First-principles data

1. zincblende FeN in F-43m: SevenNet-0 (machine-learned potential) atomic volume 9.5 Å³ per atom; vs lab value: volume 9.99 Å³/atom (diffraction)
2. CdGaCsCl6 in P312: HSE06 hybrid DFT atomic volume 32.5 Å³ per atom
3. WCs2I6 in Fm-3m: MS-B86bl atomic volume 50.4 Å³ per atom
4. Ga2Y2Se in R-3m, +3% biaxial strain in the (0001) plane: DFT-LDA atomic volume 21.7 Å³ per atom
5. layered hexagonal MoMgN2: OFR2 atomic volume 9.6 Å³ per atom; vs lab value: volume 9.68 Å³/atom (298 K, diffraction)
6. Fe2Ba2LiN3 in C2/c: HSE06 hybrid DFT atomic volume 17.5 Å³ per atom
7. TaSnTiS6 in P3m1, +1% uniaxial strain along [11-20]: HSE06+D3(BJ) atomic volume 19.3 Å³ per atom
8. Sn2TiZr2Se10 in P3m1, -1.6% uniaxial strain along [1-100]: r2SCAN+D3(BJ) atomic volume 24.9 Å³ per atom
9. CuCo5Ag2 in Cmmm: DFT-LDA atomic volume 11.7 Å³ per atom
10. In2Ga3AsSb4 in R3m: DFT (PBEsol) atomic volume 29.7 Å³ per atom
11. MgGeP2 in Cm: DFT (PBEsol) atomic volume 22.4 Å³ per atom
12. Ni3Pt2CoFe2 in Pmmm: DFT (PBEsol) atomic volume 11.9 Å³ per atom